Calculated properties

Compound & Symmetry & System & Functional & Remark & Result & measured \\
\hline
Cs$_3$InP$_2$ & Ibam & - & r²SCAN & - & E$_{form}$ -0.52 eV/atom & - \\
CaY$_2$Al$_9$ & R-3m & - & SevenNet-l3i5 (machine-learned potential) & - & arithmetic mean of the Voigt and Reuss shear moduli 19.27 GPa; isotropic Young's modulus in the Voigt–Reuss–Hill (VRH) scheme 52.72 GPa; elastic stiffness coefficient c$_{11}$ 94.39 GPa; elastic stiffness coefficient c$_{12}$ 55.10 GPa; elastic stiffness coefficient c$_{13}$ 48.97 GPa; elastic stiffness coefficient c$_{33}$ 104.7 GPa & - \\
BaSc$_2$Te$_4$ & Cccm & - & PBEsol & - & volume 37.0 Å^3/atom & - \\
Ta$_2$TiC$_3$ & P4/nmm & - & PBEsol & - & room-temperature resistivity 17.3 μΩ·cm & - \\
TaMoAu2 & Cmmm & - & PBEsol & - & E$_{form}$ 0.06 eV/atom & - \\
2H-WTe$_2$ & P6$_3$/mmc & +2.4% biaxial strain in the (0001) plane, other dimensions held & LDA & - & lowest Γ-point phonon frequency excluding acoustic modes (imaginary reported as negative) 24.96 cm^-1 & - \\
Sc$_2$N & R-3m & - & rVV10 & - & volume 16.2 Å^3/atom & - \\
La$_2$LuAlO$_6$ & P2$_1$/c & - & MACE-MPA-0+D3(BJ) (machine-learned potential) & - & lowest Γ-point phonon frequency excluding acoustic modes (imaginary reported as negative) 86.35 cm^-1 & - \\
SnHf$_2$S$_2$Se$_4$ & C2 & - & rVV10 & without LO-TO splitting & top zone-centre optical mode 281 cm^-1 & - \\
AgCuSi & F-43m & - & SCAN+rVV10 & - & E$_{form}$ 0.22 eV/atom & - \\
RbAgH$_2$I$_4$ & I222 & - & PBEsol+D3 & - & E$_{form}$ -0.68 eV/atom & - \\
tetragonal CHN & I4mm & at 3 GPa & LDA & without LO-TO splitting & top zone-centre optical mode 2822 cm^-1 & - \\
MgAg2GeS4 & I-4 & - & r²SCAN & - & volume 22.4 Å^3/atom & - \\
perovskite CaTiO$_3$ & Pnma & - & BEEF-vdW & - & computed E$_g$ 2.37 eV & band gap 3.3 eV (powder, diffuse reflectance) \\
4H-ZnS & - & -1% uniaxial strain along [0001] & HSE06 & - & computed E$_g$ 3.34 eV & unstrained ZnS (4H, P63mc): band gap 3.85 eV \\
ZrGeO4 & I41/a & -0.75% biaxial strain in the (001) plane & PBEsol & - & lowest Γ-point phonon frequency excluding acoustic modes (imaginary reported as negative) 158.7 cm^-1 & - \\